{"formula": "pyrite-type copper disulfide", "xc": "linear response in PBEsol", "λe-ph": 0.49, "observed": "electron–phonon coupling constant = 0.47 (by McMillan's formula, from Tc and the Debye temperature)"}
{"formula": "MgSb2Sn2", "sg": "Cmc2_1, orthorhombic", "case": "(010) surface plane", "xc": "r2SCAN+rVV10", "work function Φ [eV]": 4.2}
{"formula": "NTaTi", "sg": "P4/nmm, tetragonal", "xc": "r2SCAN", "electrical resistivity of a square nanowire 8 nm wide at 300 K (r2SCAN) [micro-ohm cm]": 41.9}
{"formula": "Al6FeIr5", "sg": "Cmmm, orthorhombic", "xc": "r2SCAN", "theoretical density [g/cm³]": 12.47, "signed distance to the hull of all other phases (positive above) [meV/atom]": -12, "atomisation energy per atom [eV/atom]": 6.09, "DOS at the Fermi level [per eV per atom]": 0.11}
{"formula": "MgMo3S4", "sg": "P-1, triclinic", "xc": "r2SCAN", "r2SCAN electronic dielectric constant": 11.49}
{"formula": "ordered ZnSnAs1.5P0.5", "sg": "C2, monoclinic", "case": "(11-1) surface plane", "xc": "r2SCAN+rVV10", "surface energy σ [J/m2]": 0.8}
{"formula": "potassium phosphide", "sg": "P6_3/mmc, hexagonal", "xc": "strained cells' stresses (r2SCAN+rVV10)", "longitudinal elastic constant supplied to AMSET [GPa]": 28}
{"formula": "AlO6Y3", "sg": "R-3, rhombohedral", "xc": "G0W0 with spin-orbit coupling", "calculated bandgap [eV]": 7.0}
{"formula": "Sr3Cu4Zn4", "sg": "Immm", "xc": "isotropic Eliashberg theory in r2SCAN", "r2SCAN-based critical temperature within the isotropic Migdal–Eliashberg formalism [K]": 0.4}
{"formula": "Ge5Ni3Sr2", "sg": "Ibam, orthorhombic", "xc": "r2SCAN", "r2SCAN electron-phonon resistivity at 300 K in the lowest-resistivity direction [micro-ohm cm]": 36.49}
{"formula": "NiPr3Sn7", "sg": "Amm2, orthorhombic", "xc": "r2SCAN, for the best-conducting or the mean polarisation", "energy of the lowest-lying plasmon mode for the most conducting or the mean polarization [eV]": 13.54}
{"formula": "Bi3TeY4", "sg": "R-3m, rhombohedral", "xc": "rev-vdW-DF2", "total magnetic moment per atom [μB per atom]": 0.0}
{"formula": "ordered CuAlSe1.5S0.5", "sg": "C2, monoclinic", "xc": "Boltzmann equation in r2SCAN", "relative coherence contribution to the lattice thermal conductivity at 300 K (BTE, r2SCAN) [%]": 1.72, "ratio of largest to smallest principal lattice thermal conductivity at 300 K from the phonon Boltzmann equation at the r²SCAN level": 1.18, "minimum over directions of the lattice thermal conductivity κl at 300 K from r2SCAN Boltzmann transport [W m⁻¹ K⁻¹]": 5.08, "mean relative phonon linewidth at 300 K (BTE, r2SCAN) [%]": 2.35, "lattice thermal conductivity (κxx + κyy + κzz)/3 at 300 K (r2SCAN, BTE) [W m⁻¹ K⁻¹]": 5.54}
{"formula": "BNa3P2", "sg": "P2_1/c, monoclinic", "case": "temperature: 600, bands: hse06, doping: 19", "xc": "Boltzmann transport with scattering in proportion to the density of states (r2SCAN's bands fitted to HSE06's, with spin-orbit coupling)", "thermoelectric power for 10¹⁹ electrons/cm³ at 600 K in the DOS scattering model [μV/K]": -356, "Seebeck coefficient at 600 K and a hole concentration of 10¹⁹ cm⁻³ (scattering rate proportional to the DOS) [μV/K]": 376}
{"formula": "SiTe4Zn2", "sg": "I-42m, tetragonal", "xc": "HSE06", "calculated smallest direct band-gap energy Eg,dir [eV]": 2.36, "calculated band gap with SOC [eV]": 1.75}
{"formula": "C15 Be2Ta", "xc": "r2SCAN+rVV10", "average volume per atom [A^3/atom]": 11}
{"formula": "Sc7As2Te2", "sg": "Imm2", "xc": "r2SCAN+rVV10", "ΔEf [eV/atom]": -1.1}
{"formula": "monoclinic tungsten trioxide", "sg": "P2_1/c, monoclinic", "xc": "HSE06", "calculated smallest direct band-gap energy Eg,dir [eV]": 2.93, "calculated band gap with SOC [eV]": 2.85, "observed": "smallest direct gap = 3.5 eV (direct optical gap, photoelectrochemical), band gap = 2.7 eV (n-type)"}
{"formula": "NZr3", "sg": "R-3c, rhombohedral", "xc": "r2SCAN", "elastic shear modulus [GPa]": 69, "Young's modulus (Y) [GPa]": 179}
{"formula": "ordered InAs0.5P0.5", "sg": "P-4m2, tetragonal", "xc": "an independent-particle absorption spectrum (r2SCAN+rVV10, shifted to HSE06's gap)", "calculated absorption onset relative to the band gap [eV]": 0.06}
{"formula": "Nb8Ru", "sg": "Fmmm, orthorhombic", "case": "(101) surface plane", "xc": "r2SCAN+rVV10", "surface energy σ [J/m2]": 2.9}
{"formula": "half-Heusler AlLiSi", "xc": "r2SCAN", "ΔEf [eV/atom]": -0.1}
{"formula": "rubidium tungstate", "sg": "C2/m, monoclinic", "xc": "HSE06", "remark": "without LO-TO splitting", "highest optical phonon frequency at Γ [cm⁻¹]": 958}
{"formula": "PrS6Y3", "sg": "P2_1/m, monoclinic", "case": "(30-1) surface plane", "xc": "r2SCAN+rVV10", "surface energy σ [J/m2]": 0.8}